Simulation summary

| crystal | space group | system | theory | remark | result | experiment |
|---|---|---|---|---|---|---|
| monoclinic C10H12N2 | P21/c | - | HSE06+D3(BJ) | - | calculated direct band gap 5.042 eV; harmonic mean of the directional hole effective masses 2.188 m_0 | - |
| SnGeS3 | - | free-standing 2D crystal | GGA-PBEsol | - | conduction band minimum below the vacuum level 3.77 eV | - |
| trigonal NaLiZnS2 | P3m1 | - | HSE | - | calculated E_gap 3.06 eV | NaLiZnS2 (alloy, P-3m1): band gap 3.41 eV (UV-Vis transmission) |
| orthorhombic VNiSi | Pnma | - | LAK | - | electronic density of states near the Fermi level (within about 0.4 eV) 0.706 states/eV per atom | - |
| MgGa | C2/m | +0.8% uniaxial strain along [001] | r²SCAN | - | calculated E_gap 0.00 eV | - |
| orthorhombic Zr2TiMo9 | Immm | - | r²SCAN | - | density 9.178 g/cm3; average nearest-neighbor distance ⟨d_NN⟩ 2.716 angstrom; unit-cell edge length a 4.517 angstrom; b lattice parameter 9.107 angstrom; c-axis length 9.623 angstrom; mean bond length between the Zr site and its 14 nearest neighbours 2.976 angstrom | - |
| orthorhombic KHg2PSe4 | I222 | - | HSEsol | - | calculated direct band gap 0.989 eV; harmonic mean of the directional hole effective masses 0.341 m_0 | - |
| hexagonal CoPtNi6 | P-6m2 | - | HSE | doubtful: the cell isn't fully relaxed | net magnetic moment μ 1.04 μB per atom | - |
| anorpiment (arsenious sulfide) | - | under 2 GPa | HSEsol | - | calculated E_gap 2.33 eV | As2S3 (amorphous) at ambient pressure: optical gap 2.28 eV (300 K, photon energy where absorption coefficient is 100 cm-1, optical absorption) |
| tetragonal V2Mn3Al | P4/mmm | - | r²SCAN+SOC | doubtful | electronic density of states near the Fermi level (within about 0.2 eV) 0.425 states/eV per atom; max. atomic spin moment m_s 3.200 μB; highest atom-resolved orbital moment m_L in absolute value 0.022 μB | - |
| orthorhombic Ba2ScBiTi2O9 | Cmmm | - | SevenNet-0+D3(BJ) (machine-learned potential) | - | E_f -2.91 eV per atom | - |
| trigonal Hf2NiCu3AlGa | P3m1 | ε_biax = +2.25% in the (0001) plane, all other strains zero | r²SCAN | - | electronic density of states near the Fermi level (within about 0.4 eV) 0.397 states/eV per atom; average in-plane stress (tensile positive) 7.452 GPa | - |